r2SCAN predicts that Mg3Hf3NiPd5 [Cmm2] has a volume of 17.1 Å³ per atom.

r2SCAN predicts that Sc2TeS [R3m] (-2% biaxial strain in the (11-20) plane) has a volume of 20.6 Å³ per atom.

HSE06 predicts that AgNi3Co2 [P4/mmm, No. 123] ((001) in-plane biaxial strain of +0.75%) has a volume of 12.9 Å³ per atom.

PBEsol gives LiNbF6 [C2/m] a volume of 15.0 Å³ per atom.

BEEF-vdW gives delafossite GaAgO2 [R-3m, No. 166] a volume of 12.7 Å³ per atom. Measurements on GaAgO2 (Pna21) find a volume of 13.59 Å³/atom (293 K, diffraction).

r2SCAN gives CuGeAs2 [I-42d, No. 122] a volume of 21.2 Å³ per atom.

r2SCAN predicts that 2H-GaP ((10-10) in-plane biaxial strain of +0.75%) has a volume of 20.5 Å³ per atom. Experimentally, unstrained GaP (F-43m) has a volume of 20.24 Å³/atom (diffraction).

HSE06 predicts that FeSc [Pm-3m, No. 221] (remark: doubtful) has a volume of 18.0 Å³ per atom.

SG4 predicts that ordered In2Sb0.5As2.5 [Imm2, No. 44] has a volume of 29.2 Å³ per atom.

OFR2 predicts that Ni2CoFe [P4/mmm, No. 123] ((001) in-plane biaxial strain of -2%) has a volume of 10.4 Å³ per atom.

EAM (force field) predicts that PdMoTa2 [P4/mmm, No. 123] has a volume of 17.1 Å³ per atom.

PET-OMAD-S (machine-learned potential) gives SrGa2Se2Te2 [Cccm] a volume of 29.2 Å³ per atom.

PBEsol gives LiNbO3-type ZnTiO3 [R3c] (-1.6% uniaxial strain along [1-100]) a volume of 10.1 Å³ per atom.

optB88-vdW gives Sn2HfS6 [R-3, No. 148] (pressurized to 2 GPa) a volume of 22.1 Å³ per atom.

r2SCAN predicts that antiperovskite ZnMn3N [Pm-3m, No. 221] (remark: doubtful: two programs disagree under PBEsol) has a volume of 12.3 Å³ per atom. When it is measured, the volume is 11.88 Å³/atom (diffraction).

PBEsol gives BeK2GeTe4 [I-4, No. 82] ((001) in-plane biaxial strain of +3%) a volume of 33.3 Å³ per atom.